DFT results

With vdW-DF3-opt2, we obtain for alpha-MnMoO4 a lattice constant a of 10.425 Å, a lattice constant b of 9.422 Å, a lattice constant c of 7.122 Å and a cell angle β of 107.06 degrees. Measurements on it find a = 10.469, b = 9.516, c = 7.143 Å (single crystal, single-crystal X-ray diffraction, on the paper's own axes). With vdW-DF-cx, we obtain for ZrS3 (space group #11) a lattice constant a of 5.106 Å, a lattice constant b of 3.607 Å, a lattice constant c of 8.951 Å and a cell angle β of 97.32 degrees. In the lab, it shows a = 5.111, b = 3.618, c = 8.973 Å (powder XRD at room temperature, on the paper's own axes). With r2SCAN meta-GGA, we obtain for VCl3 (space group #148) a lattice constant a of 6.119 Å and a lattice constant c of 18.121 Å. When it is measured, a = 6.012 Å (BiI3 type). With HSE06 hybrid DFT, we obtain for Cs2Ba3(P2O7)2 (space group P212121) a lattice constant a of 9.004 Å, a lattice constant b of 9.775 Å and a lattice constant c of 18.827 Å. In the lab, it shows a = 9.017, b = 9.606, c = 18.689 Å (296 K, diffraction, on the paper's own axes). Calculations on CoP3 (space group #204) with LAK yield a lattice constant a of 7.777 Å. Experiment gives CoP3 (Im-3) a = 7.706 Å (skutterudite). Calculations on LiGaS2 (space group Pna21) with revPBE+D3 yield a lattice constant a of 6.454 Å, a lattice constant b of 7.715 Å and a lattice constant c of 6.170 Å. Experiment gives it a = 6.513, b = 7.863, c = 6.218 Å (orthorhombic Pna21, single crystal, X-ray diffraction, on the paper's own axes). With vdW-DF3-opt2, we obtain for brunogeierite (Fe2GeO4) a lattice constant a of 8.388 Å. Measurements on Fe2GeO4 (Fd-3m) find a = 8.411 Å (spinel). With LAK, we obtain for Sb5O7I (space group P21/c) a lattice constant a of 6.976 Å, a lattice constant b of 13.083 Å, a lattice constant c of 13.944 Å and a cell angle β of 120.45 degrees. With SCAN, we obtain for rhombohedral TiF3 (space group R-3c) a lattice constant a of 5.520 Å and a lattice constant c of 13.532 Å. As measured, it has a = 5.426, c = 13.634 Å (VF3 type). Calculations on C (space group #227) with HSEsol yield a lattice constant a of 3.535 Å. Experiment gives it a = 3.567 Å (diamond, natural diamond). Calculations on karrooite (MgTi2O5) with r2SCAN meta-GGA yield a lattice constant a of 3.728 Å, a lattice constant b of 9.724 Å and a lattice constant c of 10.015 Å. Measurements on it find a = 3.745, b = 9.728, c = 9.99 Å (diffraction, on the paper's own axes). Calculations on skutterudite CoAs3 with AM05 yield a lattice constant a of 8.139 Å. When it is measured, a = 8.206 Å (skutterudite, 298 K). Calculations on vacancy-ordered double perovskite Cs2TeBr6 (space group #225) with AM05 yield a lattice constant a of 11.236 Å. When Cs2TeBr6 (Fm-3m) is measured, a = 10.888 Å (diffraction). Calculations on NbF5 (space group #12) with PBE+D3 yield a lattice constant a of 9.750 Å, a lattice constant b of 14.629 Å, a lattice constant c of 5.210 Å and a cell angle β of 95.79 degrees. Experimentally, it has a = 9.627, b = 14.456, c = 5.128 Å (293 K, powder XRD, on the paper's own axes). With DFT (PBE), we obtain for cristobalite-type BPO4 (space group #82) a lattice constant a of 4.435 Å and a lattice constant c of 6.708 Å. Experimentally, it has a = 4.34, c = 6.65 Å (tetragonal, grown by chemical transport). Calculations on skutterudite IrAs3 with DFT (PBEsol) yield a lattice constant a of 8.484 Å. In the lab, it shows a = 8.467 Å. With vdW-DF-cx, we obtain for Bi12SiO20 (space group #197) a lattice constant a of 10.069 Å. Experiment gives it a = 10.104 Å (cubic, 296 K). With rVV10, we obtain for K2EuGeSe5 (space group #14) a lattice constant a of 11.968 Å, a lattice constant b of 10.017 Å, a lattice constant c of 8.856 Å and a cell angle β of 89.44 degrees. With HSE06 hybrid DFT, we obtain for KEuSiS4 (space group #4) a lattice constant a of 6.535 Å, a lattice constant b of 6.688 Å, a lattice constant c of 8.675 Å and a cell angle β of 106.87 degrees. Calculations on delta-TiH2 (space group #225) with MS2 yield a lattice constant a of 4.399 Å. Experimentally, it has a = 4.432 Å (diffraction). With RPBE, we obtain for Tb3Fe5O12 (space group #230) a lattice constant a of 12.582 Å. Experiment gives it a = 12.436 Å (garnet, 298 K). Calculations on tetragonal CsPb2Br5 with DFT (PBE) yield a lattice constant a of 8.607 Å and a lattice constant c of 16.068 Å. In the lab, it shows a = 8.48, c = 15.25 Å (body-centered tetragonal, 300 K). Calculations on 1T-FeI2 with r²SCAN+D3 (remark: D3 may have made this false) yield a lattice constant a of 4.032 Å and a lattice constant c of 6.741 Å. In the lab, FeI2 (P-3m1) shows a = 4.05, c = 6.752 Å (trigonal layered CdI2-type, 300 K, powder X-ray diffraction). Calculations on YNiAl2 (space group #63) with DFT (PBEsol) yield a lattice constant a of 4.019 Å, a lattice constant b of 10.144 Å and a lattice constant c of 6.809 Å. Calculations on GdPd3 (space group #221) with revPBE yield a lattice constant a of 4.180 Å. Measurements on it find a = 4.08 Å (diffraction). With vdW-DF2, we obtain for perovskite RbCoF3 a lattice constant a of 4.223 Å. As measured, it has a = 4.141 Å. Calculations on Bi2CdS4 (space group C2/m) with r²SCAN+D4 yield a lattice constant a of 13.056 Å, a lattice constant b of 3.978 Å, a lattice constant c of 14.739 Å and a cell angle β of 116.18 degrees. In experiments on it, a = 13.12, b = 3.986, c = 14.623 Å (single crystal, 296.2 K, single-crystal X-ray diffraction, on the paper's own axes). With r²SCAN+D3, we obtain for beta-CdP2 (space group P43212) a lattice constant a of 5.284 Å and a lattice constant c of 19.742 Å. Measurements on it find a = 5.29, c = 19.74 Å (tetragonal, ZnP2 type). Calculations on TlInP2Se6 (space group #2) with BEEF-vdW yield a lattice constant a of 6.661 Å, a lattice constant b of 8.095 Å, a lattice constant c of 12.496 Å, a cell angle α of 101.86 degrees, a cell angle β of 93.71 degrees and a cell angle γ of 110.70 degrees. With r²SCAN-L, we obtain for α-NaFeO2-type KBiSe2 a lattice constant a of 4.283 Å and a lattice constant c of 22.945 Å. Experimentally, it has a = 4.264, c = 23.029 Å (298 K, diffraction). Calculations on CsLaP4O12 (space group #4) with r²SCANh yield a lattice constant a of 7.253 Å, a lattice constant b of 9.324 Å, a lattice constant c of 8.870 Å and a cell angle β of 99.37 degrees. Calculations on SrAuSi3 (space group #107) with revTPSS yield a lattice constant a of 4.413 Å and a lattice constant c of 9.789 Å. When it is measured, a = 4.409, c = 9.947 Å.